Simulation summary

AlN, +2.4% biaxial strain in the (0001) plane by GW (G0W0 from PBE) → calculated lowest direct bandgap 5.213 eV [experimental value: unstrained AlN (wurtzite, P63mc): band gap 6.2 eV (300 K, direct)]
zincblende AlP, +0.5% biaxial strain in the (001) plane by HSE06 → calculated lowest direct bandgap 4.119 eV [experimental value: unstrained AlP (F-43m): smallest direct gap 3.6 eV (298 K, at zone centre)]
vacancy-ordered double perovskite Cs2SnCl6, at 1.5 GPa by GLLB-SC → calculated lowest direct bandgap 4.713 eV [experimental value: Cs2SnCl6 (vacancy-ordered double perovskite, Fm-3m) at ambient pressure: band gap 3.9 eV]
Sc2GaN3 (Immm) by HSEsol → calculated lowest direct bandgap 2.808 eV
otavite (CdCO3), at 3 GPa by PBE0@PBE → calculated lowest direct bandgap 6.434 eV
YScAlN3 (P3m1), -1% biaxial strain in the (0001) plane by GW (G0W0 from PBE) → calculated lowest direct bandgap 2.244 eV
rocksalt SrS by HSE06@PBE → calculated lowest direct bandgap 3.994 eV [experimental value: smallest direct gap 4.83 eV (NaCl type, single crystal, 2 K, direct gap at X point)]
rocksalt CsF, at 6 GPa by GW (G0W0 from PBE) → calculated lowest direct bandgap 8.160 eV
GaP by HSE06@PBE → calculated lowest direct bandgap 2.793 eV [experimental value: smallest direct gap 2.78 eV (zincblende, 300 K, at zone centre)]
rock-salt SrTe (Fm-3m) by PBEsol → calculated lowest direct bandgap 2.289 eV [experimental value: smallest direct gap 3.6 eV (optical spectroscopy)]
ScAl2N3 (P3m1) by HSE06 → calculated lowest direct bandgap 4.281 eV
ordered Ga0.5Al0.5N (R-3m), +1.6% uniaxial strain along [0001], other dimensions held by HSE06@PBE → calculated lowest direct bandgap 4.042 eV